DFT results

tetragonal La4Ni3In16 (P4/mmm) was studied in r²SCAN, where its modulus of elasticity in shear equals 32.5 GPa, its tensile modulus equals 83.8 GPa, its Poisson's ratio equals 0.29, its theoretical density equals 7.73 g/cm^3, its hydrostatic bulk modulus equals 66.4 GPa and its universal anisotropy index A^U equals 0.32.
Within r²SCAN+rVV10, monoclinic AgNb2Se4S2 (C2/m) (remark: metallic, and in good metals electrons carry most of the heat) is found to have a Pugh ratio (K/G) of 2.10, a longitudinal elastic wave velocity (vl) of 3.38 km s⁻¹, a speed of sound (transverse waves) of 1.82 km s⁻¹, an average speed of sound of 2.04 km s⁻¹, a Debye temperature θD of 217 K and a κ_min of 0.50 W/(m·K).
Within r²SCAN+U, monoclinic Li4CoPdO6 (C2) is found to have a net magnetization of 0.0 μB per atom.
Within r²SCAN, BaGaGe (P63/mmc) is found to have a Re εr at 633 nm wavelength of 9.2 and an ε″(633 nm) of 15.
In experiments on NaFeF3 (Pnma), the ordered moment is 4.246 μB (for Fe, 2 K, neutron powder diffraction). orthorhombic NaFeF3 (Pnma) was studied in r²SCAN+U, where its largest spin magnetic moment in an atom-centered sphere equals 3.44 μB, its average spin splitting within 1 eV below the valence band maximum equals 0.003 eV, its mean spin-splitting energy over the first 1 eV of the unoccupied bands equals 0.003 eV and its min E(other magnetic orders) − min E(altermagnetic orders) equals 3.7 meV per magnetic atom.
Sc2AgZn3 (Pmm2) was studied in r²SCAN, where its ΔEf equals -0.3 eV/atom.
orthorhombic Y2RhB10 (Pbam) was studied in r²SCAN, where its unscreened Drude plasma energy equals 3.27 eV, its minimum unscreened ħω_p over polarizations equals 2.78 eV, its ħω of the lowest plasmon equals 18.68 eV, its opaque-surface solar absorptance α_sol equals 58 %, its daylight transmission at 10 nm thickness equals 35 % and its hyperbolic bandwidth equals 0.00 eV.
Within r²SCAN, orthorhombic Ti3Rh (Cmcm) is found to have an electric field gradient Vzz at Rh of -5.02 ×10²¹ V/m² and an electric field gradient asymmetry η at the rhodium nucleus of 0.31.